Computed values

Calculations on negative charge carriers (e⁻) in rhombohedral Ca3Ni7B2 (R-3m, No. 166) with r2SCAN+SOC (remark: The undoped crystal's own electrons and holes change the coefficient by 10 μV/K or more up to 10²¹ per cm³ at 300 K, up to 10²¹ at 600 K and up to 10²¹ at 900 K, and the second set's often at heavier doping and lower temperature too. Those values hang on the overlap, and on giving electrons and holes the same relaxation time. r2SCAN can close a real gap. HSE06 gives these bands no gap) yield a maximum PF/τ at 300 K of 9.0 ×10¹⁰ W/(m K² s), a maximum PF/τ at 600 K of 13 ×10¹⁰ W/(m K² s) and a maximum PF/τ at 900 K of 8.7 ×10¹⁰ W/(m K² s).

With r2SCAN+SOC, we obtain for electrons in C7H7MgNO6 (C2/c) a S (300 K, doping 1e+18 cm⁻³) of -681 μV K⁻¹, a S (300 K, doping 1e+19 cm⁻³) of -483 μV K⁻¹, a S (300 K, doping 1e+20 cm⁻³) of -288 μV K⁻¹ and a S (300 K, doping 1e+21 cm⁻³) of -121 μV K⁻¹.

With r2SCAN meta-GGA, we obtain for orthorhombic Y2BeO4 (Pnma, No. 62) (at a temperature of 300 K) a median mean free path of heat carriers of 24 nm, a median heat-carrier speed of 3.1 km/s and a κ-weighted median phonon relaxation time of 6.0 ps.

With r2SCAN meta-GGA, we obtain for CuCo4InSe8 (F-43m) (at 300 K) a lattice heat conductivity of 7.7 W/mK, a κ_lat without phonon-isotope scattering of 7.8 W/mK, a lattice thermal conductivity at a crystallite size of 100 nm of 3.9 W/mK, a lattice component of thermal diffusivity of 3.8 mm²/s, a constant-volume heat capacity of 2.02 MJ/(m³ K) and a heat-capacity-weighted anharmonic phonon linewidth as a percentage of frequency of 0.93.

With r2SCAN meta-GGA, we obtain for MgS (F-43m) (remark: without LO-TO splitting) an ω_max(Γ) of 336 cm^-1. As measured, MgS (Fm-3m) has a highest zone-centre phonon of 240 cm⁻¹ (infrared spectroscopy).

Calculations on trigonal Rb2Al2Sb2O7 (P-3m1, No. 164) with r2SCAN meta-GGA yield a centroid of the Rb-projected phonon DOS of 86 cm^-1, a centroid of the Al-projected phonon DOS of 481 cm^-1, a centroid of the Sb-projected phonon DOS of 167 cm^-1 and a centroid of the O-projected phonon DOS of 441 cm^-1.

With r2SCAN+rVV10, we obtain for KDyS2 (R-3m) a u_rms of K along c at 298 K of 0.107 Å, a K RMS displacement ⊥ c at 298 K of 0.122 Å, a u_rms of Dy along c at 298 K of 0.092 Å, a Dy RMS displacement ⊥ c at 298 K of 0.080 Å, a u_rms of S along c at 298 K of 0.091 Å and a S RMS displacement ⊥ c at 298 K of 0.088 Å.

Calculations on monoclinic europium calcium oxyborate (Cm, No. 8) with r2SCAN meta-GGA yield a heat of formation of -3.13 eV/atom.

Calculations on free holes in rhombohedral ScIr3Si7 (R-3c, No. 167) with HSE06+SOC yield a S (300 K, doping 1e+18 cm⁻³) of -38 μV K⁻¹, a S (300 K, doping 1e+19 cm⁻³) of -11 μV K⁻¹ and a S (300 K, doping 1e+20 cm⁻³) of 37 μV K⁻¹.

Calculations on orthorhombic RbNd2CuS4 (Cmcm, No. 63) with r2SCAN meta-GGA yield a ν of the strongest IR band of 178 cm^-1, an integrated IR intensity (strongest peak) of 1120 km/mol, a sum of infrared (IR) band intensities of 3245 km/mol and a highest polar LO phonon frequency of 327 cm^-1.

Calculations on CoGaV3Se8 (R3m) with r2SCAN meta-GGA yield a u_rms of Se along c at 298 K of 0.087 Å and a Se RMS displacement ⊥ c at 298 K of 0.086 Å.

Calculations on aurostibite (gold diantimonide) with r2SCAN meta-GGA yield an electrical resistivity at 300 K of 20.0 micro-ohm cm.